Computed values

r2SCAN gives tetragonal TaCu₂LaBa₂O₈ (P4/mmm, tetragonal) an average volume per atom of 14 Å³ per atom. Experiment gives it a volume of 13.55 Å³/atom (diffraction).

r2SCAN gives BaLaSi2 (Cmcm) an incompressibility of 43 GPa.

r2SCAN predicts that the orthorhombic AlCu₄Y (131) surface (Cmmm, orthorhombic) has a specific surface energy of 1.6 J m⁻².

r2SCAN predicts that trigonal WTi₂O₆ (P3̄1m, trigonal) has a net magnetic moment μ of 0.2 μB/atom.

HSE06 with spin-orbit coupling predicts that tetragonal GaInCu₂Te₄ (I4̄, tetragonal) has a coefficient of the k-linear term in the conduction-band-edge spin splitting calculated with HSE06 of 0.13 eV Å, a HSE06 Rashba fraction of the CBM spin texture of 0.00 %, a fraction of the CBM spin texture along a single axis (HSE06) of 50 %, an overall proportion of CBM spin polarization along one axis from HSE06 of 50 %, a valley splitting at the valence band maximum (HSE06) of 0.000 meV and an offset of the smallest direct gap above the band gap from the HSE06 hybrid functional with spin-orbit interaction of 0.00 eV.

r2SCAN predicts that monoclinic lithium orthotantalate (Li₃TaO₄) (P2/c, monoclinic) has an average volume per atom of 9 Å³ per atom. Experimentally, it has a volume of 9.40 Å³/atom (diffraction).

G0W0 with spin-orbit coupling predicts that BaBS3 (P1) has a calculated band gap of 3.2 eV.

r²SCAN+rVV10 predicts that monoclinic C₃O₂S₂F₄ (P2₁/c, monoclinic) has an enthalpy of formation of -1.1 eV per atom.

r2SCAN predicts that cubic MoWV₂ (Fm3̄m, cubic) has a calculated band gap of 0.0 eV.

HSE06 predicts that Tl2Te3O7 (P-1) has a calculated band gap of 3.7 eV.

r²SCAN+rVV10 gives the orthorhombic TiScGe₄ (100) surface (Amm2, orthorhombic) an electron work function of 4.5 eV.

r2SCAN gives a V_O⁰ center in monoclinic Ga₂Si₂O₇ (C2/c, monoclinic) (O-rich) a formation energy of 5.1 eV.